CsAu3S2 in P-3m1, #164, gap: HSE06, wavelength: 1550, thickness: 500 by r2SCAN+rVV10 with independent particles and HSE06's gap, at long wavelengths -> long-wavelength refractive index (IPA) 2.44, IPA birefringence Δn(0) in the static limit 0.226
lutetium tellurate in P21212, #18 by DD-r2SCANH with spin-orbit coupling -> theoretical band gap 6.3 eV
Ni9H in P-3m1, #164 by PBEsol+Gutzwiller -> Gutzwiller mass enhancement m*/m 1.37, electronic specific heat coefficient per formula unit (Gutzwiller approximation) 60.3 mJ/(mol K²), single-axis root-mean-square local moment of the most magnetic atom in the Gutzwiller approximation 1.59 Bohr magnetons
A15 Ti3Ir in Pm-3n, #223, spin polarisation off by r2SCAN -> theoretical band gap 0.0 eV [expt.: Ti3Ir (Pm-3n): band gap = 0 eV (a metal, no gap)]
La2UO6 in Immm, #71 by r2SCAN -> density 7.99 g/cm³, formation energy with respect to competing phases -63 meV atom⁻¹, atomization energy per atom 7.05 eV atom⁻¹
MgMn3NCl5 in P-1, #2 by r2SCAN+U+rVV10 -> density 3.29 g/cm³
A15 V3Au in Pm-3n, #223 by r2SCAN -> density 9.97 g/cm³, formation energy with respect to competing phases -27 meV atom⁻¹, atomization energy per atom 4.48 eV atom⁻¹, D(E_F) 1.23 per eV per atom
AsBr3Cl14 in R3, #146 by r2SCAN+D4 -> theoretical direct gap E_g^dir 1.50 eV
Ca2BiH in I-42d, #122, spin polarisation off by PBE -> density 4.73 g/cm³, atomization energy per atom 2.75 eV atom⁻¹
Cs2Co2O5 in C2/c, #15 by r2SCAN+U -> volume 19 Å^3/atom
PuPtPb in F-43m, #216 by r2SCAN -> magnetization M 0.0 μ_B/atom
Li6LaGe2 in P-3m1 by r2SCAN+rVV10 (remark: the magnetic order is undecided) -> maximum on-site magnetic moment 0.03 Bohr magnetons, net magnetization 0.03 T, Fermi-level spin polarization magnitude 40 %, energetic preference for ferromagnetism over the lowest-lying alternative ordering 1 meV per magnetic atom
Rb2CoPdCl6 in P4/mmm, #123 by r2SCAN+U+rVV10 -> maximum on-site magnetic moment 2.57 Bohr magnetons, net magnetization 0.00 T, energetic preference for ferromagnetism over the lowest-lying alternative ordering -64 meV per magnetic atom
Pr2MoC2 in P42/mnm, #136 by r2SCAN -> G 65 GPa, Young modulus 166 GPa
Si6C8N3F15 in P3, #143 by r2SCAN+rVV10 -> enthalpy of formation -2.2 eV atom⁻¹
LaAu2Sb in P63/mmc by r2SCAN -> theoretical band gap 0.0 eV
HfSb in P213, #198 by r2SCAN -> enthalpy of formation -0.6 eV atom⁻¹
Al3CrO6 in R32, #155 by r2SCAN+U -> maximum on-site magnetic moment 2.40 Bohr magnetons, net magnetization 0.00 T, energetic preference for ferromagnetism over the lowest-lying alternative ordering -93 meV per magnetic atom
Na2CdO2 in I41/acd, #142 by r2SCAN -> density 4.46 g/cm³, atomization energy per atom 2.75 eV atom⁻¹
CaBiBr2 in R-3m, #166 by r2SCAN+rVV10 -> volume 34 Å^3/atom
La3SbSe3 in R3c, #161 by PBEsol -> magnetization M 0.0 μ_B/atom
KLiSe in P4/nmm, #129 by PBE -> density 2.78 g/cm³, formation energy with respect to competing phases -35 meV atom⁻¹, atomization energy per atom 2.92 eV atom⁻¹
Li2CoAlO4 in P-3m1 by r2SCAN -> volume 8 Å^3/atom
SrCd2As2 in P-3m1, #164 by HSE06 -> theoretical band gap 0.9 eV